DFT results

Compound	Symmetry	Case	Theory	Remark	Result	observed
B2 AlNi	-	(001) biaxial strain, ε∥ = +1%, ε⊥ = 0	MEAM (force field)	-	strain energy 2.394 meV atom⁻¹; mean in-plane stress σ∥ (positive = tensile) 3.119 GPa	-
ZrTi4N5	I4/mmm	-	DFT-LDA	-	unit-cell edge length a 3.022 Å; lattice parameter c 21.25 Å; ρ 6.035 g/cm^3; avg. NN distance rNN 2.068 Å	-
ordered Ta0.2Nb0.8C	No. 166	-	PET-OMAD-S (machine-learned potential)	-	G_VRH 138.6 GPa; Hill Young's modulus EH 356.0 GPa; elastic stiffness constant C11 452.9 GPa; elastic stiffness constant C12 169.2 GPa; elastic stiffness constant C13 205.2 GPa; elastic stiffness constant C33 411.6 GPa	-
Bi2In2Te3	No. 166	-	PBE+D3(BJ)	-	electronic DOS in a window of about ±0.2 eV centered on the Fermi energy 0.384 states/eV per atom	-
HgNiAsBr	No. 156	-	GGA-PBE	-	mean atomic volume 23.9 Å³/atom	-
MnFe	P4/nmm	-1.5% biaxial strain in the (001) plane	DFT-LDA	-	net magnetic moment μ 1.40 μ_B/atom	-
NbTaO5	No. 8	biaxial ε∥ = -0.75%, (001) plane	r²SCAN	-	unit-cell edge length a 8.314 Å; unit cell dimension b 6.758 Å; lattice parameter c 5.490 Å; ρ 4.860 g/cm^3; avg. NN distance rNN 1.856 Å; smallest first-neighbour distance of tantalum 1.829 Å	-
ordered Cd0.5Hg0.5Se	No. 123	starting from the Amm2 structure	r²SCAN	-	ρ 8.345 g/cm^3; avg. NN distance rNN 2.858 Å; unit-cell edge length a 4.049 Å; lattice parameter c 5.716 Å; closest interatomic contact involving mercury 2.858 Å	-
HfCdCu2O4	No. 12	-	GGA-PBE	-	mean atomic volume 14.6 Å³/atom	-
Sb2S3	-	2D slab, +0.8% uniaxial strain along the shortest lattice vector	BLYP	-	E_vac − E_VBM 5.73 eV	-
Pb4PtO6	R-3c	-	GGA-PBE	doubtful: it includes the strain energy of another functional's geometry	E_f -0.81 eV atom⁻¹	-
In2GaBAs4	I-4	+2% biaxial strain in the (100) plane	PBE+D3(BJ)	-	calculated energy gap 0.21 eV	-
TiSi	No. 216	pressure: 12 GPa	MS2	-	mean atomic volume 21.1 Å³/atom	-
TiZr2HfN4	No. 10	-	GGA-PBEsol	-	E_f -1.94 eV atom⁻¹	-
Nb3AsP2	No. 5	-	PET-OMAD-S (machine-learned potential)	-	E_f -0.98 eV atom⁻¹	-
B1 CsCl	-	pressure: 1.5 GPa	PET-OMAD-S (machine-learned potential)	-	mean atomic volume 37.6 Å³/atom	CsCl (Fm-3m) at ambient pressure: volume = 43.24 Å³/atom (diffraction)
AlGaInP3	No. 156	-	DFT-LDA	-	harmonic mean of the directional hole effective masses 0.238 m_0; G_VRH 44.18 GPa; Hill Young's modulus EH 112.3 GPa; elastic stiffness constant C11 148.0 GPa; elastic stiffness constant C12 51.55 GPa	-
monoclinic NaOH	P21/m	-	r²SCAN	-	conduction-band effective mass 0.49 m_0	-
wurtzite CdS	P63mc	-0.8% biaxial strain in the (0001) plane	GGA-PBE	-	strain energy 1.188 meV atom⁻¹; mean in-plane stress σ∥ (positive = tensile) -0.739 GPa	-
cubic BaZrO3	Pm-3m	+1% uniaxial strain along [111], other dimensions held	rigid-ion Morse (force field)	-	strain energy 1.320 meV atom⁻¹; uniaxial stress (tension positive) 2.839 GPa	-
TaGe	F-43m	-	PW91	-	electronic DOS in a window of about ±0.2 eV centered on the Fermi energy 0.823 states/eV per atom; mean carrier speed at the Fermi energy 3.793 10⁵ m/s	-
Cu2ZnO4	I41/amd	-1% biaxial strain in the (110) plane	GGA-PBE	-	(110) out-of-plane strain 1.041 %	-
Ge2SbScTe5	No. 156	biaxial ε∥ = +3.6%, (0001) plane	rVV10	-	strain energy 17.21 meV atom⁻¹; mean in-plane stress σ∥ (positive = tensile) 2.528 GPa	-
ordered Sc0.25Al0.75N	No. 215	-	rVV10	-	mean atomic volume 11.7 Å³/atom	-
Mo2NbW	No. 12	-	PET-OMat-S (machine-learned potential)	-	mean atomic volume 16.4 Å³/atom	-
ScLaO3	No. 167	-	HSE	-	calculated energy gap 5.81 eV	ScLaO3 (Pnma): band gap = 6.0 eV (onset of optical conductivity)
ReMoS4	-	2D slab, ε_biax = +1.6% in plane	PET-OMAD-S (machine-learned potential)	without LO-TO splitting	highest phonon wavenumber at q = 0 (without LO–TO splitting) 405 cm^-1	-
Sn2PbBaO6	No. 132	-	GGA-PBE	-	E_f -1.77 eV atom⁻¹	-
lonsdaleite (C)	No. 194	-	GGA-PBE	without LO-TO splitting	highest phonon wavenumber at q = 0 (without LO–TO splitting) 1295 cm^-1	C (diamond, Fd-3m): highest zone-centre phonon = 1332 cm⁻¹ (single crystal, Raman)
Sn2Zn4SiGeO12	No. 146	pressure: 10 GPa	PBE+D3(BJ)	-	harmonic mean of the directional hole effective masses 2.489 m_0	-
VNBr	No. 65	pressure: 6 GPa	HSEsol	-	largest local spin magnetic moment μ_spin 1.171 μ_B	-
PbSn2Si5	No. 111	-	SevenNet-0 (machine-learned potential)	-	G_VRH 16.83 GPa; Hill Young's modulus EH 45.97 GPa; elastic stiffness constant C11 79.24 GPa; elastic stiffness constant C12 48.87 GPa; elastic stiffness constant C13 47.25 GPa; elastic stiffness constant C33 69.48 GPa	-